compound	space group	method	result	experiment
Lu2Si2O7	Fd-3m, cubic	r2SCAN meta-GGA	mean atomic volume 10 Å^3/atom	Lu2Si2O7 (C2/m): volume = 12.51 Å³/atom (293 K, diffraction)
YRbSe2	R-3m, rhombohedral	r²SCAN+rVV10	wavenumber of the softest optical phonon 76 cm⁻¹; ω_max(Γ) with LO–TO splitting 234 cm⁻¹; combined spectral width of the hyperbolic regions 95 cm⁻¹	-